{"formula": "CSiO4", "sg": "I41md, #109", "case": "-1.2% uniaxial strain along [110]", "xc": "r²SCAN", "average electron effective mass [m_0]": 0.49}
{"formula": "Sc2BiAlO6", "sg": "P-6m2, #187", "xc": "PBEsol", "remark": "without LO-TO splitting", "highest phonon wavenumber at q = 0 (without LO–TO splitting) [1/cm]": 840}
{"formula": "ScSb3Se3Te3", "case": "sheet", "xc": "LDA", "remark": "doubtful", "electron affinity χ [eV]": 4.54}
{"formula": "SnPtS4", "sg": "P2/m, #10", "case": "at 4 GPa", "xc": "PBE+D3(BJ)", "a-axis lattice constant [Å]": 4.897, "unit cell dimension b [Å]": 3.615, "length of lattice vector c [Å]": 6.227, "crystal density [g/cm³]": 6.659, "average nearest-neighbor distance [Å]": 2.417, "shortest Sn–neighbor distance in the first coordination shell [Å]": 2.528}
{"formula": "ordered W0.25Mo0.75SSe", "sg": "Pm, #6", "xc": "GFN1-xTB (tight binding)", "remark": "doubtful: it relaxed to a cell whose proportions differ from the given one's by over 8%", "mean atomic volume [A^3/atom]": 18.6}
{"formula": "Fe", "sg": "I4/mmm, #139", "measured": "Fe (Im-3m): volume 11.77 Å³/atom (300 K, diffraction)", "xc": "PBEsol", "mean atomic volume [A^3/atom]": 10.2}
{"formula": "ordered Sn0.5Si0.5O2", "sg": "Cmmm, #65", "case": "+2% biaxial strain in the (001) plane", "xc": "PBEsol", "hole effective mass mh* harmonically averaged over directions [m_0]": 1.386, "E(ε) − E(0) [meV/atom]": 9.022, "mean in-plane stress (negative in compression) [GPa]": 7.443}
{"formula": "CoAgAlSb", "sg": "Pmn21", "xc": "PET-OMat-S (machine-learned potential)", "remark": "without LO-TO splitting", "highest phonon wavenumber at q = 0 (without LO–TO splitting) [1/cm]": 321}
{"formula": "Sn3S5Se", "sg": "P3m1", "case": "at 0.5 GPa", "xc": "PBE+D3(BJ)", "hole effective mass mh* harmonically averaged over directions [m_0]": 0.572}
{"formula": "BaHfPCl", "sg": "R3m, #160", "xc": "PBEsol", "mean atomic volume [A^3/atom]": 24.0}
{"formula": "K2CuSbCl6", "sg": "Fm-3m, #225", "xc": "SevenNet-l3i5 (machine-learned potential)", "mean atomic volume [A^3/atom]": 27.6}
{"formula": "Cu3S2Se", "sg": "P-6m2", "xc": "PBE", "average DOS within approximately ±0.4 eV of the Fermi level [states/eV per atom]": 0.359}